compound & space group & case & theory & remark & highest-frequency Γ mode without LO–TO splitting [cm⁻¹] & experimental value \\
\hline
barium strontium zirconium oxide Ba₂SrZr₃O₉ & No. 25 & - & MACE-MPA-0 (machine-learned potential) & without LO-TO splitting & 765 & - \\
ordered In₀.₅Al₀.₅P₀.₅As₀.₅ & No. 156 & ε_biax = +1% in the (0001) plane, all other strains zero & SevenNet-0+D3(BJ) (machine-learned potential) & without LO-TO splitting & 392 & - \\
LiBa2LaTi4O12 & I4/mmm & - & SevenNet-l3i5 (machine-learned potential) & without LO-TO splitting & 793 & - \\
rock-salt TaC & No. 225 & - & SCAN & without LO-TO splitting & 532 & - \\
europium telluride EuTe & No. 225 & - & DFT-PBEsol & without LO-TO splitting & 125 & EuTe (Fm-3m): highest zone-centre phonon 109.5 cm⁻¹ (film, 5 K, far-infrared transmission) \\
Ni-Cu compound NiCu₂ & No. 225 & - & LAK & doubtful: differences from other cells or methods may come from unequal k-meshes, smearings or other settings; without LO-TO splitting & 270 & - \\
Nb-Al compound NbAl & No. 187 & - & PET-OMat-S (machine-learned potential) & without LO-TO splitting & 367 & - \\
ordered GaP₀.₅As₀.₅ & No. 156 & (101̄0)-plane biaxial strain: -1% & GFN1-xTB (tight binding) & without LO-TO splitting & 311 & - \\